Simulation summary

B19 AuCd (Pmma) by PBE → energy of formation -0.18 eV/atom; vs experiment: AuCd (Pm-3m): formation enthalpy -37.8 kJ/mol
GaInSb₂ strained by +1.1% by VASP (mBJ) → radiative coefficient B 0.119 10⁻¹⁰ cm³/s, log10 of the direct hole Auger coefficient Cp -26.15 cm⁶/s, height of the lowest X or L valley 0.380 eV
KAs4O6F (C2/m), (001) surface by HSE06, with the vacuum from r2SCAN+rVV10 → ionisation energy by HSE06 5.94 eV, electron affinity by HSE06 at the most stable face 1.55 eV
Ti/MgS(3 ML)/Si(110) by our DFT code (r2SCAN) → electron barrier 0.920 eV
orthorhombic Ba2 In2 O5 (Ima2) by r2SCANh → calculated least direct gap 2.13 eV, density 6.38 g/cm³; vs experiment: optical gap 2.94 eV (at an unstated temperature, by diffuse reflectance spectroscopy, on a polycrystal)
GaAs–GaP alloy (50% GaP) doped with Be to 10^18.3 cm⁻³, grown at 800 °C, anion share 0.6 and a hydrogen partial pressure of 10^−1 bar, with a post-growth anneal at 550 °C by HSE (33% exact exchange) defect energies in mass action → log10 of the holes per cm³ 18.22, log10 of the compensating charge per cm³ 13.84
tetragonal Cu1 Ni1 Si2 Zr1 (P4/nmm) by a learned potential, on a structure that the potential relaxed and DFT didn't → volume by a learned potential, on a structure that it relaxed and DFT didn't 13.84 Å³ per atom, formation energy by a learned potential, on a structure that it relaxed and DFT didn't -0.653 eV per atom, energy above rivals by a learned potential, on a structure that it relaxed and DFT didn't 7 meV per atom
O1 Zn1 by r²SCAN → binding energy of a hydrogen-like donor 35.69 meV, orbital radius of a hydrogen-like donor 21.8 Å, static permittivity that screens a point charge 9.2
SrAl2 (Imma), (011) surface by RPBE → barrier to splitting gaseous NH3 in RPBE 0.44 eV, barrier to splitting adsorbed NH3 in RPBE 0.99 eV, transition-state energy for splitting NH3 in RPBE 0.44 eV, adsorption energy of whole NH3 in RPBE -0.55 eV, energy of NH3's fragments side by side in RPBE -0.62 eV
Lu3Zr7Pt6 (Amm2) by r²SCAN → net moment 0.00 μB/atom
rhombohedral Ca6 H12 Mo1 (R3̄) by r2SCAN+rVV10 → volume 12.7 Å³/atom
triclinic F2 O3 Te2 (P1̄), Sb_Te defect by r2SCAN+rVV10, against HSE06's band edges → defect's deepest level, from the nearer band edge 1.63 eV, defect's donor level, below the conduction-band bottom 3.03 eV, defect's acceptor level, above the valence-band top 1.63 eV
Ta4Nb2Hg2C3 (R-3m) by r²SCAN → volume 15.2 Å³/atom
cubic La2 Li1 Ru1 (Fm3̄m) by r2SCAN+rVV10 → volume 23.7 Å³/atom
tetragonal Cs1 I3 Pb1 (P4/mmm) by r2SCAN+rVV10 → volume 45.1 Å³/atom; vs experiment: Cs1 I3 Pb1 (Pnma): volume 44.51 Å³/atom (295 K, diffraction)
−0.5%-strained HS–Si–Si–OCH₃ dimer configuration by PBE → strain and crowding energy 0.08 eV per dimer, ionisation energy 4.25 eV
orthorhombic K2 Si12 Th5 (Immm) by PBE → energy of formation -0.47 eV/atom
NiRhP (P4/nmm) by r2SCAN+rVV10 → volume 11.8 Å³/atom
(100) tetragonal Ba1 Ge1 In2 Te6 surface (I422) by r2SCAN+rVV10 → surface energy 0.27 J/m2
MoTe2: monolayer MoTe2 with 1 N, 1 O and 1 H added, and 1 Mo removed, structure 02b780 by our DFT code (PBEsol) → energy from the start 0.35 eV
vacancy-ordered double perovskite Rb2TeBr6 (Fm-3m) by r2SCAN+rVV10 → volume 34.0 Å³/atom
WC/HfO₂ (2.8 nm)/SiO₂ (0.4 nm) by PBEsol → work of separation 2.21 J/m²
rhombohedral N1 Na3 O4 (R3c) by r²SCAN → density 2.71 g/cm³, cohesive energy 3.53 eV/atom
orthorhombic La2 Rh3 Si5 (Ibam) by r²SCAN → net moment 0.00 μB/atom